Simulation summary

| Formula | Space group | Case | Functional | Remark | Result | lab value |
|---|---|---|---|---|---|---|
| zinc silicon nitride | P3m1, #156 | - | PBEsol | - | electron band mass 0.25 m0 | - |
| Cd3SeTe2 | P3m1, #156 | - | PET-OMAD-S (machine-learned potential) | - | E_f -0.43 eV/atom | - |
| Bi2Sb2Se3Te3 | - | freestanding sheet, strained +0.8% along both in-plane axes | HSE06@PBE | - | electron affinity χ 4.80 eV | - |
| neodymium copper oxide | I4/mmm, #139 | - | LDA | - | magnetization M 0.80 μB/atom | - |
| rubidium tin tribromide | Pm-3m, #221 | biaxially strained by +1% in the (111) plane, cell otherwise fixed | GW (G0W0@PBE) | - | computed band gap 1.33 eV | - |
| manganese(IV) oxide | P42/mnm, #136 | using the PtO2 cell parameters | LDA | - | computed band gap 0.00 eV | unstrained MnO2 (β, P42/mnm): band gap = 0.26 eV |
| SnSi2O6 | C222 | - | LDA | - | computed band gap 3.17 eV | - |
| BrMnS2Sb | C2/m, #12 | spin polarisation off | PBEsol | - | energy difference ΔE with respect to the ferromagnetically initialised state 910.2 meV per Mn atom | - |
| CoGe4Pd2Pt | Pm, #6 | - | PBEsol | - | average DOS within approximately ±0.2 eV of the Fermi level 0.320 states/eV per atom | - |
| IrRu | P4/mmm, #123 | +2.25% biaxial strain parallel to (001) | PW91 | - | average DOS within approximately ±0.2 eV of the Fermi level 1.015 states/eV per atom; average band velocity magnitude at E_F 6.394 10⁵ m/s; E(ε) − E(0) 24.73 meV atom⁻¹; mean in-plane stress (negative in compression) 12.16 GPa | - |
| CInMgTi | P-6m2, #187 | using the MgZrInC cell parameters | rev-vdW-DF2 | - | average DOS within approximately ±0.2 eV of the Fermi level 0.362 states/eV per atom | - |
| Al4N6ScY | Cm, #8 | +1.5% biaxial strain parallel to (001) | PET-MAD-S 1.6 (machine-learned potential) | - | E(ε) − E(0) 3.924 meV atom⁻¹; mean in-plane stress (negative in compression) 4.091 GPa | - |
| 1T-hafnium(IV) selenide | - | -3% biaxial strain parallel to (0001) | PBE+D3(BJ) | - | lowest optical phonon frequency at Γ (imaginary shown as negative) 111.6 cm⁻¹ | - |
| LiPN2 | I-42d | -1.5% biaxial strain in the (001) plane, other dimensions held | PBE | - | electron band mass 0.44 m0 | - |
| CNNbV | P3m1, #156 | - | PET-OMat-S (machine-learned potential) | without LO-TO splitting | highest Γ-point phonon frequency 694 cm⁻¹ | - |
| diamond (carbon) | - | - | PBEsol | - | atomic volume 5.6 Å^3/atom | volume = 5.67 Å³/atom (303 K, diffraction) |